{"formula": "ZrRuAs", "sg": "P-62m", "case": "(10-11) surface", "xc": "r2SCAN meta-GGA", "surface energy [J m-2]": 1.7}
{"formula": "rock-salt HfC", "sg": "Fm-3m", "case": "no spin", "xc": "r2SCAN meta-GGA", "ρ_calc [g/cm^3]": 12.66, "cohesive energy Ec [eV per atom]": 8.07, "total density of states (TDOS) at EF [per eV per atom]": 0.115, "lab value": "HfC (NaCl-type, Fm-3m): cohesive energy = 7.985 eV per atom; HfC (face-centred cubic, Fm-3m): density = 12.7 g/cm³ (theoretical density)"}
{"formula": "AlHfNi", "sg": "P-62m, hexagonal", "xc": "r2SCAN meta-GGA", "G [GPa]": 79, "Young's modulus [GPa]": 203}
{"formula": "Ag2HgSe3SiTe", "sg": "P1, triclinic", "xc": "r²SCAN+rVV10", "ρ_calc [g/cm^3]": 6.46, "ΔE vs. competing phases [meV atom⁻¹]": 41, "cohesive energy Ec [eV per atom]": 3.06}
{"formula": "GeIn5", "sg": "Cmmm, orthorhombic", "xc": "r2SCAN meta-GGA", "volume per atom [Å^3/atom]": 25}
{"formula": "Ba6Hf5S16", "sg": "I4/mmm, tetragonal", "xc": "r²SCAN+rVV10", "bulk modulus B [GPa]": 76}
{"formula": "Ho3Pd8Bi4", "sg": "Fm-3m", "xc": "r2SCAN meta-GGA", "remark": "4f moments left out", "net spin moment [Bohr magnetons per atom]": 0.0}
{"formula": "Mo2Co3Si", "sg": "P63/mmc", "xc": "r2SCAN meta-GGA", "ΔEf [eV per atom]": -0.2}
{"formula": "EuGaGe", "sg": "P63/mmc, hexagonal", "xc": "r2SCAN meta-GGA", "site magnetic moment (max.) [Bohr magnetons]": 6.80, "magnetization [T]": 0.00, "magnitude of the spin polarisation of the Fermi-level density of states [%]": 0.00, "min(E_non-FM) − EFM [meV per magnetic atom]": -9}
{"formula": "Ca3MoO6", "sg": "R-3, rhombohedral", "xc": "r2SCAN meta-GGA", "net spin moment [Bohr magnetons per atom]": 0.0}
{"formula": "InPSZn", "sg": "R3m, rhombohedral", "xc": "r2SCAN meta-GGA", "theoretical E_gap [eV]": 1.2}
{"formula": "AgInW2O8 (silver indium tungstate)", "sg": "P2/c, monoclinic", "xc": "HSE06 hybrid DFT", "theoretical minimum direct band gap [eV]": 3.59, "lab value": "AgInW2O8 (P2/c): band gap = 3.12 eV (nanostructure, UV-vis diffuse reflectance)"}
{"formula": "CaAs2O6", "sg": "P-31m", "xc": "optB86b-vdW", "net spin moment [Bohr magnetons per atom]": 0.0}
{"formula": "La3PtSn(001) surface", "sg": "Pnma, orthorhombic", "xc": "r²SCAN+rVV10", "WF [eV]": 2.5}
{"formula": "DyNbO4", "sg": "I41/a", "xc": "r2SCAN meta-GGA", "depth of the hole polaron level [eV]": 1.47, "stabilisation energy of the self-trapped hole relative to the delocalised hole [eV]": 0.40}
{"formula": "Pd7Sr2", "sg": "R-3m, rhombohedral", "xc": "r2SCAN meta-GGA", "remark": "the magnetic order is undecided", "net spin moment [Bohr magnetons per atom]": 0.0}
{"formula": "In2O6Zn3", "sg": "P1, triclinic", "xc": "r2SCAN meta-GGA", "bulk modulus B [GPa]": 148}
{"formula": "CuHfKTe3", "sg": "P21/m, monoclinic", "xc": "HSE06 hybrid DFT", "theoretical E_gap [eV]": 0.6}
{"formula": "Cu3InO6", "sg": "R-3m, rhombohedral", "xc": "r2SCAN meta-GGA", "ΔEf [eV per atom]": -0.7}
{"formula": "La7O48Sb8ScTi8", "sg": "P312, trigonal", "xc": "r²SCANh", "ρ_calc [g/cm^3]": 5.51, "ΔE vs. competing phases [meV atom⁻¹]": 27}
{"formula": "BiCaRb", "sg": "P4/nmm, tetragonal", "xc": "r²SCAN+rVV10", "degree of elongation of the equilibrium particle shape": 1, "flatness of the Wulff polyhedron": 2.294, "proportion of the equilibrium particle surface occupied by the dominant facet type [%]": 53, "weighted surface energy of the Wulff shape [J m-2]": 0.35, "formation energy at a particle size of 5 nm [eV per atom]": -0.749, "sphericity of the Wulff shape": 0.82}
{"formula": "B3CNb3(010) surface", "sg": "Cmcm, orthorhombic", "xc": "r2SCAN meta-GGA", "r2SCAN E_ads(H2O, molecular) [eV]": -0.85}
{"formula": "Ba5Pt3", "sg": "C2/m, monoclinic", "xc": "r2SCAN meta-GGA", "net spin moment [Bohr magnetons per atom]": 0.0}
{"formula": "LaMg10Pd2", "sg": "Fmmm", "case": "neutral Pd vacancy, Pd-rich", "xc": "r2SCAN meta-GGA", "formation energy E_f [eV]": 2.5}
{"formula": "Hf2N3Ti2(31-1) surface", "sg": "C2/m, monoclinic", "xc": "PET-MAD, on structures that it relaxed and DFT didn't", "remark": "on (31−1), next to Hf and Ti", "MLIP energy of adjacent coadsorbed H2 fragments (MLIP-relaxed structures) [eV]": -0.67}
{"formula": "BiLa3O6", "sg": "Cmcm, orthorhombic", "xc": "r2SCAN meta-GGA", "ρ_calc [g/cm^3]": 6.76, "ΔE vs. competing phases [meV atom⁻¹]": 12, "cohesive energy Ec [eV per atom]": 6.21}
{"formula": "Ag3GeTe4", "sg": "I-42m", "case": "(001) surface", "xc": "RPBE", "remark": "relaxed again to a volume 10% larger than its try's", "ΔE_H (RPBE) [eV]": 0.16}
{"formula": "S4Sc6Zn", "sg": "Cmcm, orthorhombic", "xc": "r2SCAN meta-GGA", "ΔEf [eV per atom]": -1.6}
{"formula": "CdGe11Ta18", "sg": "C2, monoclinic", "xc": "r2SCAN meta-GGA", "net spin moment [Bohr magnetons per atom]": 0.0}
{"formula": "BaCo2Si2", "sg": "I4/mmm", "xc": "r2SCAN meta-GGA", "net spin moment [Bohr magnetons per atom]": 0.0}
{"formula": "LuNiRu", "sg": "Imma, orthorhombic", "xc": "r2SCAN meta-GGA", "H2O adsorption energy (r2SCAN) [eV]": -1.14, "NH3 adsorption energy (r2SCAN) [eV]": -1.16, "ΔEad(H2O) − ΔEad(NH3) from DFT with r²SCAN [eV]": 0.018}
{"formula": "Zn4CoFe4Rh3O16", "sg": "C2/m", "xc": "HSE06 hybrid DFT", "ρ_calc [g/cm^3]": 6.20, "ΔE vs. competing phases [meV atom⁻¹]": 7}